Calculations on YGa2AlN4 (yttrium gallium aluminum nitride) (space group I-4, tetragonal) with LDA yield a volume of 12.3 Å³/atom.
With WC, we obtain for PbZnSe2 (lead zinc selenide) (space group Cm, monoclinic) a volume of 28.1 Å³/atom.
With PET-OMat-S (machine-learned potential), we obtain for the Ti-W compound Ti5W (space group P4/mmm, tetragonal) a volume of 17.0 Å³/atom.
With vdW-DF3-opt1, we obtain for the V-W compound VW2 (space group C2/m, monoclinic) a volume of 14.9 Å³/atom.
Calculations on ordered Ge0.5Si0.5O2 (space group Cmmm, orthorhombic) (at 16 GPa) with rigid-ion Morse (force field) yield a volume of 8.4 Å³/atom.
With r2SCAN, we obtain for CsAcTeSe (space group R3m, rhombohedral) a volume of 42.8 Å³/atom.
With PBEsol, we obtain for scheelite-type LuVO4 (under biaxial strain of +1.2% in the (110) plane) a volume of 11.3 Å³/atom. In experiments on unstrained LuVO4 (I41/amd), the volume is 12.80 Å³/atom (298 K, diffraction).
With PBEsol, we obtain for ordered AlSb0.6As0.4 (space group Cm, monoclinic) a volume of 26.5 Å³/atom.